Simulation summary

Crystal	Space group	System	Method	Remark	Result	experiment
ReNbS4	R3m	at 1.5 GPa	PBE+D3(BJ)	-	V/N 16.9 Å³/atom	-
FeSi-type RuGe	-	+2% biaxial strain in the (111) plane, other dimensions held	HSE06	doubtful: the step to a band edge, which was taken from another method's bands, may not hold here	calculated E_g 0.59 eV	unstrained RuGe (B20 cubic, P213): band gap 0.15 eV (ceramic, electrical resistivity)
GeBiSbTe4	R3m	-2% biaxial strain in the (0001) plane	rev-vdW-DF2	-	calculated E_g 0.18 eV	unstrained GeBiSbTe4 (trigonal, R-3m): band gap 0.2 eV
2H-SnS2	P-3m1	-	GW (G₀W₀@PBE)	-	calculated E_g (direct) 2.618 eV	smallest direct gap 2.88 eV (optical measurement)
SnFeCu2S4	Fmm2	-	WC	-	net spin moment 0.00 μ_B/atom	-
GaTa	P4/mmm	-	PBE	-	V/N 16.7 Å³/atom	-
Ti2N2O	Cmc21	-	PBE	-	V/N 16.7 Å³/atom	-
Rb5Cs3O4	Cm	Cm order with 42% unlike pairs	SevenNet-0 (machine-learned potential)	doubtful: it relaxed to a cell whose proportions differ from the given one's by over 8%	ΔH_f -0.99 eV atom⁻¹	-
cubic MnSrO3	-	-	PET-OMat-S (machine-learned potential)	-	K_0 122 GPa	MnSrO3 (6-layer polytype, P63/mmc): bulk modulus 143.7 GPa (powder, synchrotron XRD in diamond anvil cell)
MoWO5	Amm2	+2.4% biaxial strain in the (001) plane	LDA	-	density of states N(E) averaged over approximately E_F ± 0.2 eV 0.374 states/eV per atom; elastic strain energy 26.05 meV/atom; average in-plane stress (tensile positive) 12.63 GPa	-
SnGe3	P-4m2	-	PBEsol	-	Debye characteristic temperature from elastic data 288.0 K	-
AuSn8Sb	C222	-0.75% biaxial strain in the (010) plane	PBEsol	-	lattice parameter along the a axis 6.371 angstrom; length of lattice vector b 12.13 angstrom; lattice parameter c 6.832 angstrom; crystal density 7.978 g/cm^3; ⟨d_NN⟩ 2.903 angstrom	-
SnPbO2	P4mm	-1% uniaxial strain along [001]	PBE+D3	-	direction-averaged hole mass m_h (harmonic mean) 2.272 m_0; elastic strain energy 0.123 meV/atom; axial stress under uniaxial loading (tensile positive) -0.253 GPa	-
312 MAX phase Ti3C2Ge	-	at 1.5 GPa	r2SCAN	-	density of states N(E) averaged over approximately E_F ± 0.4 eV 0.301 states/eV per atom	-
WVS3Se	P3m1	+0.8% biaxial strain in the (0001) plane	PBE+D3(BJ)	-	V/N 17.9 Å³/atom	-
ReMoS3Se	P3m1	-1.5% biaxial strain in the (0001) plane	PBE+D3(BJ)	-	V/N 17.2 Å³/atom	-